Simulation summary

LDA (VWN) predicts that a sheet of MnBr2 (+1% biaxial strain in its plane) has a largest local magnetic moment (spin contribution) of 4.450 μB.
DFT (r2SCAN) gives pyrochlore Mn2Sc2O7 a largest local magnetic moment (spin contribution) of 2.940 μB.
vdW-DF gives orthorhombic VAsCl (No. 38) ((100) biaxial strain, ε = -3%) (remark: doubtful) a largest local magnetic moment (spin contribution) of 0.839 μB.
DFT (r2SCAN) gives monoclinic FeCs3O3 (No. 14) a largest local magnetic moment (spin contribution) of 3.890 μB.
DFT (PBEsol) predicts that perovskite TiFeO3 (Pnma) (+1% biaxial strain in the (100) plane) (remark: not the ground state) has a largest local magnetic moment (spin contribution) of 3.579 μB, an E_strained − E_unstrained of 1.534 meV atom⁻¹ and an average in-plane stress (tensile positive) of 2.651 GPa. As measured, unstrained TiFeO3 (R-3) has an ordered moment of 4 μB (for Fe, approximate, neutron diffraction).
hybrid DFT (HSE06) predicts that a sheet of HfVS4 has a largest local magnetic moment (spin contribution) of 1.421 μB.
HSEsol gives Ge2V2Te5 (P-3m1) (P-3m1 order with 0% unlike pairs) a largest local magnetic moment (spin contribution) of 2.689 μB.
PBE+U gives orthorhombic Pt2EuC2 (No. 70) a largest local magnetic moment (spin contribution) of 6.690 μB.
DFT (PBE) gives NiWO4 (P2/c) (-3% biaxial strain in the (100) plane, other dimensions held) a largest local magnetic moment (spin contribution) of 1.508 μB. When unstrained NiWO4 (P2/c) is measured, the ordered moment is 2.25 μB (single crystal, for Ni, single-crystal neutron diffraction).
DFT (PBE) predicts that hexagonal Sn11GaNi12Zr2 (No. 187) has a largest local magnetic moment (spin contribution) of 0.160 μB.
DFT (PBE) gives rhombohedral HgMnSe2 (No. 160) (remark: not the ground state) a largest local magnetic moment (spin contribution) of 4.215 μB.
DFT (PBE) predicts that a free-standing 2D crystal of SnNiO2Cl2 (+1.5% uniaxial strain along the shortest lattice vector, other dimensions fixed) has a largest local magnetic moment (spin contribution) of 1.551 μB, an E_strained − E_unstrained of 1.770 meV atom⁻¹ and a σ_2D (uniaxial, tensile positive) of 1.571 N/m.